Q: What does SOGGA11 give for a neutral Na_{i} center in Cs2NaAsBr6 (space group Fm-3m) (30-atom supercell, referenced to the pure elements) (remark: doubtful: it includes the strain energy of another functional's geometry)?
A: The formation enthalpy is 1.7 eV.

Q: What does HISS give for LaPd2Ga (space group P63/mmc)?
A: The theoretical band gap is 0.0 eV.

Q: What does SOGGA give for the (100) surface of Zr2Co2Al (space group P4/mbm) (6.9 Å film) (remark: doubtful: it includes the strain energy of another functional's geometry)?
A: The surface energy γ is 2.3 J/m².

Q: What does HSEsol+SOC give for the (110) surface of NbW2Mo (space group Fm-3m) (11.2 Å film)?
A: The mean density of states in a window of roughly ±0.2 eV centred on EF is 0.557 states/eV per atom.

Task: estimate the rMS-RPBEl result for an Ag_{Pb} center (site 2 of 3) in Pb3TiO5 (space group P21) (8.33% Ag doping).
Answer: total spin magnetic moment of the cell 1 μB and maximum site-projected spin moment 0.437 μB

Task: estimate the MS-B86bl result for the (0001) Mg3Ga surface (space group R-3m) (film 9.9 angstroms in thickness) (remark: doubtful: it includes the strain energy of another functional's geometry).
Answer: surface energy γ 0.6 J/m²

Q: What does r2SCAN+SOC give for a neutral Vac_{Sn} center in ZrPdSn (space group P63/mmc) (36-atom supercell, referenced to the pure elements)?
A: The formation enthalpy is 2.0 eV.

Q: What does r2SCAN give for the (010) surface of BaO6Br2 (space group C2/c) (8.1 Å film)?
A: The mean nearest-neighbour (NN) spacing is 1.774 Å, the z_max − z_min of the slab's atomic positions is 6.655 Å and the shortest interatomic distance is 1.625 Å.

Q: What does PBEsol give for SrIrCoB2 (space group I-4m2)?
A: The mean density of states in a window of roughly ±0.2 eV centred on EF is 0.232 states/eV per atom, the G_VRH is 70.48 GPa, the aggregate Young's modulus Y (VRH) is 172.7 GPa, the elastic constant C11 is 268.6 GPa, the elastic constant C12 is 91.36 GPa and the elastic constant C13 is 37.64 GPa.

Q: What does PBEsol give for a neutral O_{i} center in MgH4O2Br2 (space group C2/m) (27-atom supercell, referenced to the pure elements) (remark: doubtful)?
A: The formation enthalpy is 0.7 eV.

Task: estimate the PET-MAD-S 1.6 (machine-learned potential) result for CaYAgS3 (space group P21/m).
Answer: formation energy from the elements -1.8 eV per atom

Q: What does r2SCAN give for a Ca_{Pt} center in MoPt2-type WPt2 (25% Ca doping)?
A: The a-axis length is 2.724 Å, the unit-cell parameter b is 4.176 Å, the cell parameter along the c axis is 8.809 Å, the average distance from the dopant site to its 12 nearest neighbors is 2.914 Å and the volume change per atom is 10.14 %.

Q: What does HSE06 give for orthorhombic LaInO3?
A: The calculated density is 7.150 g/cm3, the mean nearest-neighbour (NN) spacing is 2.206 Å, the a-axis length is 5.944 Å, the unit-cell parameter b is 8.250 Å, the cell parameter along the c axis is 5.716 Å and the average nearest-neighbor distance around La (CN = 8) is 2.622 Å.
Measurements on it find a = 5.938, b = 8.214, c = 5.723 Å (295 K, X-ray diffraction, on the paper's own axes).

Task: estimate the r2SCAN result for a Bi_{Ni} center in A15 V3Ni (substitution level 1/8).
Answer: a-axis length 4.688 Å, average distance from the dopant site to its 12 nearest neighbors 2.730 Å and volume change per atom 3.415 %

Q: What does HSE06 give for a Sc_{Ca} center in K2NiF4-type Ca2SiO4 (substitution level 1/18)?
A: The theoretical largest eigenvalue gap in the neighborhood of the Fermi level is 4.447 eV, the theoretical energy separation between the highest filled and lowest empty states is 1.510 eV, the total spin magnetic moment of the cell is 1 μB and the maximum site-projected spin moment is 0.580 μB.

Task: estimate the HSE06 result for the (010) InTeS surface (space group Cmcm) (film 13.8 angstroms in thickness) (remark: doubtful: it includes the strain energy of another functional's geometry).
Answer: surface energy γ 0.6 J/m²

Q: What does rVV10 give for the (100) surface of BaCuSi (space group P4/nmm) (10.4 Å film)?
A: The workfunction is 3.1 eV.

Task: estimate the HSE06 result for V2RuIrRh8 (space group C2/m).
Answer: mean density of states in a window of roughly ±0.4 eV centred on EF 0.600 states/eV per atom and alloy formation enthalpy from the Cmmm parent compounds VIrRh4 and VRuRh4 -1.872 meV/atom

Q: What does MACE-MPA-0 (machine-learned potential) give for the (101) surface of Zn2SiO4 (space group I-42m) (12.1 Å film)?
A: The surface energy γ is 0.6 J/m².

Q: What does r2SCAN give for the (100) AgCu3 surface (space group P4/nmm) (film 5.5 angstroms in thickness)?
A: The workfunction is 4.4 eV.

Q: What does HSE06 give for IrSiTe (space group P21/c) (remark: doubtful: it includes the strain energy of another functional's geometry)?
A: The formation energy from the elements is -0.7 eV per atom.

Q: What does HSEsol give for a neutral Ni interstitial in SrIrNiZn (space group R3m) (32-atom cell)?
A: The mean density of states in a window of roughly ±0.4 eV centred on EF is 0.390 states/eV per atom.

Q: What does r2SCAN give for a neutral Te_{i} center in SrCuTeO6 (space group P312) (27-atom supercell, referenced to the pure elements) (remark: doubtful: the cells may differ in a second way, such as a distortion that only some of them made, so their differences needn't come from the stated change)?
A: The formation enthalpy is -3.7 eV.

Task: estimate the r2SCAN result for In substituting for Pb in FrPbF3 (space group R3c) (1 in 6).
Answer: total spin magnetic moment of the cell 1 μB and maximum site-projected spin moment 0.414 μB